MACE-MPA-0 (machine-learned potential) run on La2PbSiO6 (space group I4/m, No. 87) (remark: without LO-TO splitting) finished: ω_max(Γ) = 687 cm^-1
SevenNet-0 (machine-learned potential) run on ScAlO3 (space group Imma) (remark: without LO-TO splitting) finished: ω_max(Γ) = 752 cm^-1
SevenNet-l3i5 (machine-learned potential) run on B2 MgAg (space group Pm-3m) (remark: without LO-TO splitting) finished: ω_max(Γ) = 181 cm^-1
MACE-MPA-0 (machine-learned potential) run on SnPb3Te4 (space group Pm-3m, No. 221) (remark: without LO-TO splitting) finished: ω_max(Γ) = 72 cm^-1; vs measured: Sn0.25Pb0.75Te (alloy, Fm-3m): highest zone-centre phonon = 35.7 cm⁻¹ (film, 300 K, infrared reflectivity)
SevenNet-l3i5 (machine-learned potential) run on MnCoNiGe (space group F-43m) (remark: without LO-TO splitting) finished: ω_max(Γ) = 206 cm^-1
DFT-PBEsol run on Na2AlBC2 (space group P-6m2, No. 187), at 4 GPa (remark: without LO-TO splitting) finished: ω_max(Γ) = 997 cm^-1
PET-MAD-S 1.6 (machine-learned potential) run on NaYF4 (space group R-3m, No. 166), +1% strain applied along the [0001] axis (remark: without LO-TO splitting) finished: ω_max(Γ) = 451 cm^-1
MACE-MPA-0 (machine-learned potential) run on ZnHgSeTe (space group P3m1, No. 156) (remark: without LO-TO splitting) finished: ω_max(Γ) = 177 cm^-1
DFT-PBEsol run on PbCaF4 (space group R-3m, No. 166) (remark: without LO-TO splitting) finished: ω_max(Γ) = 320 cm^-1
DFT-r2SCAN run on CaHgOS (space group P63mc), +1.6% biaxial strain in the (0001) plane (remark: without LO-TO splitting) finished: ω_max(Γ) = 520 cm^-1
DFT-PBE run on MgZnW2O8 (space group P2, No. 3), (001) plane strained biaxially by +2% (remark: without LO-TO splitting) finished: ω_max(Γ) = 862 cm^-1
PET-OMat-S (machine-learned potential) run on HfSiSe (space group P4/nmm), +1% biaxial strain in the (001) plane (remark: without LO-TO splitting) finished: ω_max(Γ) = 328 cm^-1
DFT-PBE run on Pb2TiSnO6 (space group Pmm2, No. 25) (remark: without LO-TO splitting) finished: ω_max(Γ) = 691 cm^-1
PET-OMAD-S+D3(BJ) (machine-learned potential) run on Hf2As2S (space group P-3m1, No. 164) (remark: doubtful: it relaxed to a cell whose proportions differ from the given one's by over 8%; without LO-TO splitting) finished: ω_max(Γ) = 327 cm^-1
DFT-PBE run on BaSe (space group Fm-3m), on the lattice of SrSe (remark: without LO-TO splitting) finished: ω_max(Γ) = 139 cm^-1; vs measured: unstrained BaSe (Fm-3m): highest zone-centre phonon = 100 cm⁻¹ (infrared reflection TO mode)
DFT-PBE run on InAlSb2 (space group P-4m2) (remark: without LO-TO splitting) finished: ω_max(Γ) = 302 cm^-1
DFT-PBE run on zinc-blende ZnS (space group F-43m) (remark: without LO-TO splitting) finished: ω_max(Γ) = 261 cm^-1; vs measured: highest zone-centre phonon = 277 cm⁻¹ (Raman scattering at room temperature)
DFT-PBE run on In4S3Se3 (space group R32), -1.2% biaxial strain in the (10-10) plane (remark: without LO-TO splitting) finished: ω_max(Γ) = 275 cm^-1
DFT (LDA) run on BAlN2 (space group P3m1, No. 156) (remark: without LO-TO splitting) finished: ω_max(Γ) = 1035 cm^-1
DFT-PBE run on LiBiSn2O6 (space group P4/mmm, No. 123) (remark: without LO-TO splitting) finished: ω_max(Γ) = 745 cm^-1
MACE-MPA-0 (machine-learned potential) run on LaBaAlTiO6 (space group F-43m, No. 216) (remark: without LO-TO splitting) finished: ω_max(Γ) = 736 cm^-1
DFT-PBE run on LaLuO3 (space group P3m1) (remark: without LO-TO splitting) finished: ω_max(Γ) = 512 cm^-1
DFT-PBEsol run on CuAlTe2 (space group P3m1, No. 156), (0001) plane strained biaxially by +1% (remark: without LO-TO splitting) finished: ω_max(Γ) = 354 cm^-1
PW91 run on TiO2 (space group P3_221, No. 154), (0001) plane strained biaxially by -0.8% (remark: without LO-TO splitting) finished: ω_max(Γ) = 970 cm^-1; vs measured: unstrained TiO2 (rutile, P42/mnm): highest zone-centre phonon = 826 cm⁻¹ (single crystal, B2g mode)
DFT-PBEsol run on Na2SO4-V (remark: without LO-TO splitting) finished: ω_max(Γ) = 1101 cm^-1; vs measured: highest zone-centre phonon = 1154 cm⁻¹ (thenardite, Raman spectroscopy)
PBE+D3(BJ) run on 1T-TaSe2 (remark: without LO-TO splitting) finished: ω_max(Γ) = 269 cm^-1
SevenNet-l3i5 (machine-learned potential) run on Sr4AuInN2 (space group Amm2, No. 38) (remark: without LO-TO splitting) finished: ω_max(Γ) = 342 cm^-1
DFT-r2SCAN run on Na3VO4 (space group I-42m, No. 121), (001) plane strained biaxially by +2.4% (remark: without LO-TO splitting) finished: ω_max(Γ) = 832 cm^-1
PET-OMat-S (machine-learned potential) run on Hf2ZrTiO8 (space group P-42m, No. 111), (001) plane strained biaxially by +0.75% (remark: without LO-TO splitting) finished: ω_max(Γ) = 719 cm^-1
DFT-PBE run on CaGaGeH (space group P3m1) (remark: without LO-TO splitting) finished: ω_max(Γ) = 1152 cm^-1
PET-OMat-S (machine-learned potential) run on Sb4AlP2As3 (space group I-4m2, No. 119) (remark: without LO-TO splitting) finished: ω_max(Γ) = 324 cm^-1
DFT (LDA) run on CuGaSeTe (space group I2_12_12_1, No. 24) (remark: without LO-TO splitting) finished: ω_max(Γ) = 228 cm^-1